Crystal & Space group & Case & Method & Remark & Result & observed \\
\hline
ordered Cd$_{0.5}$Zn$_{0.5}$Se & Cm & - & Stillinger-Weber (force field) & - & atomic volume 25.1 Å³ per atom & - \\
cubic barium chloride & - & uniaxial strain ∥ [001]: +1.5% & DFT (r2SCAN) & - & calculated lowest direct band-gap energy E$_{dir}$ 6.055 eV & - \\
ordered Zr$_{0.5}$Ti$_{0.5}$C & C2/m & - & DFT-PBE & doubtful: it includes the strain energy of another functional's geometry & enthalpy of formation -0.83 eV atom⁻¹ & - \\
KAu$_{3}$S$_{2}$ & C2/m & [001] axis strained by +2.25%, remaining dimensions unchanged & PBE0@PBE & - & calculated lowest direct band-gap energy E$_{dir}$ 2.885 eV & - \\
La$_{2}$LuAlO$_{6}$ & P4/mmm & - & DFT-PBEsol & - & electron effective mass 0.59 m_e & - \\
WGeO$_{4}$ & Cmmm & - & AM05 & - & calculated E$_{gap}$ 0.00 eV & - \\
Ti$_{2}$VCN$_{2}$ & P$\bar{3}$m1 & - & DFT-PBE & doubtful & atomic volume 9.5 Å³ per atom & - \\
hcp Pt & P63/mmc & - & EAM (force field) & - & C$_{44}$ 42.37 GPa; Poisson's ratio (Voigt–Reuss–Hill average) 0.395; longitudinal wave velocity of the polycrystalline aggregate 4.054 km s⁻¹; transverse wave speed c$_{T}$ in a polycrystalline solid 1.688 km s⁻¹; Θ$_{D}$ (elastic) 229.3 K & Pt (Fm-3m): longitudinal speed of sound = 4.15 km/s, transverse speed of sound = 1730 m/s, or 1.73 km/s (293 K); Pt (fcc, Fm-3m): Poisson's ratio = 0.38, Debye temperature = 240 K \\
ordered W$_{0.5}$Mo$_{0.5}$GeSi & Cm & -1% equibiaxial strain in (010) & BLYP & - & DOS near E$_{F}$ (about ±0.4 eV) 0.194 states/eV per atom & - \\
B2 NbRu & Pm$\bar{3}$m & - & PW91 & - & DOS near E$_{F}$ (about ±0.2 eV) 1.458 states/eV per atom; average electron speed at the Fermi level 3.428 10⁵ m/s & - \\
Ga$_{5}$AlAs$_{6}$ & Cm & +1% equibiaxial strain in (001) & DFT-PBE & - & atomic volume 24.2 Å³ per atom & - \\
ordered Cd$_{0.5}$Hg$_{0.5}$O & P3m1 & - & DFT-PBEsol & - & atomic volume 16.9 Å³ per atom & Cd0.5Hg0.5O (C2/m): volume = 15.04 Å³/atom (diffraction) \\
Sr2SnS4 & Ama2 & - & DFT-PBE & - & enthalpy of formation -1.41 eV atom⁻¹ & - \\
GeHf$_{5}$N$_{8}$ & I$\bar{4}$ & -1% equibiaxial strain in (001) & DFT-PBE & - & unit-cell edge length a 7.415 angstrom; lattice parameter c 6.681 angstrom; theoretical density 9.738 g/cm3; average nearest-neighbor distance 1.989 angstrom; minimum first-shell distance around N 1.913 angstrom; longest N–neighbour distance in the first coordination sphere 2.229 angstrom & - \\
Hf2ZrNbO8 & Pmm2 & -1.2% biaxial strain in the (010) plane & DFT (LDA) & doubtful & DOS near E$_{F}$ (about ±0.4 eV) 0.246 states/eV per atom & - \\
Co$_{2}$Ni$_{3}$Si$_{10}$ & Immm & uniaxial strain ∥ [100]: +3% & DFT (r2SCAN) & - & unit-cell edge length a 3.883 angstrom; cell parameter along the b axis 5.253 angstrom; lattice parameter c 18.88 angstrom; theoretical density 4.957 g/cm3; average nearest-neighbor distance 2.299 angstrom; minimum first-shell distance around Co 2.281 angstrom & - \\
NaCl-type yttrium arsenide & - & at a pressure of 1.5 GPa & DFT (r2SCAN) & - & calculated E$_{gap}$ 0.00 eV & - \\
body-centered tetragonal indium & - & - & DFT-PBE & - & DOS near E$_{F}$ (about ±0.2 eV) 0.464 states/eV per atom; average electron speed at the Fermi level 14.35 10⁵ m/s & - \\
NbCu & P$\bar{6}$m2 & - & DFT (LDA) & - & theoretical density 9.015 g/cm3; average nearest-neighbor distance 2.701 angstrom; unit-cell edge length a 2.701 angstrom; lattice parameter c 4.562 angstrom; average distance from the Nb site to its 12 nearest neighbors 2.732 angstrom & - \\
Ca$_{2}$IrNiO$_{6}$ & P2$_{1}$/c & - & PBE+U & - & maximum spin magnetic moment on a single atom 1.760 μB & - \\
Cs2TiCl6 & Fm-3m & at 6 GPa & DFT (r2SCAN) & - & atomic volume 24.4 Å³ per atom & Cs2TiCl6 (Fm-3m) at ambient pressure: volume = 29.64 Å³/atom (diffraction) \\
Ag$_{3}$Sb & Pmm2 & +1.5% equibiaxial strain in (001) & DFT (r2SCAN) & - & atomic volume 19.9 Å³ per atom & unstrained Ag3Sb (Pmm2): volume = 18.69 Å³/atom (diffraction) \\
HfSn2SiO8 & P2/m & - & SevenNet-l3i5 (machine-learned potential) & - & atomic volume 11.4 Å³ per atom & - \\
ordered Ba$_{0.5}$Sr$_{0.5}$Ge$_{3}$ & Fm$\bar{3}$m & - & DFT-PBE & - & atomic volume 23.9 Å³ per atom & - \\